Simulation summary

trinickel boride (space group Pnma, orthorhombic) by DFT-r2SCAN => magnetic moment 0.00 μB per atom
Co4MnSbSn3Ti3 (space group P-43m, cubic) by DFT-r2SCAN => largest atomic moment 3.58 μB, magnetisation 0.05 T, size of the spin polarisation at Fermi level 17 %, lead of parallel spins over the best other order 10 meV per magnetic atom
zinc niobium selenide ZnNb4Se8 (space group F-43m, cubic) by r²SCAN+rVV10 => density 6.26 g/cm³, energy above competing phases 32 meV/atom, cohesive energy 4.85 eV/atom
sodium uranium oxide Na4UO5 (space group I4/m, tetragonal), (110) surface plane by r²SCAN+rVV10 => surface energy 0.59 J/m²
AlGaLiSbSi (space group R3m, rhombohedral) by Meep, on r²SCAN with the gap of HSE06 => wire-grid extinction ratio at 365 nm 49.2 dB, wire-grid transmittance at 365 nm 50 %
calcium tantalum nitride Ca6Ta7N14 (space group P-1, triclinic) by DFT-r2SCAN => shear modulus 138 GPa, Young's modulus 335 GPa
intermetallic Ca3Rh5In (space group P-3m1, trigonal), spin-orbit: if heavy by anisotropic Eliashberg theory in r²SCAN => superconducting temperature by anisotropic Eliashberg theory in r2SCAN, with any correction for spin-orbit coupling 0.0 K
indium monotelluride (space group Pnnm, orthorhombic) by DFT-r2SCAN => magnetic moment 0.00 μB per atom
Pt2TiO6 (space group Pnn2) by DFT-r2SCAN => lattice thermal conductivity in its best direction at 300 K by the Boltzmann equation in r2SCAN 32.70 W/(m K)
lithium iodide Li7I8 (space group Cm, monoclinic) by G0W0 with spin-orbit coupling => computed band gap 3.50 eV
intermetallic MnNiAl2 (space group P4/mmm, tetragonal) by DFT-r2SCAN => largest atomic moment 3.00 μB, magnetisation 0.65 T, size of the spin polarisation at Fermi level 7 %, lead of parallel spins over the best other order 12 meV per magnetic atom; vs experimental value: Ni0.5Mn0.5Al (alloy, Pm-3m): saturation moment per atom 0.385 μB (4 K, vibrating sample magnetometry)
intermetallic Ba2Pd (space group P4/mmm, tetragonal) by DFT-PBEsol => bulk modulus 21 GPa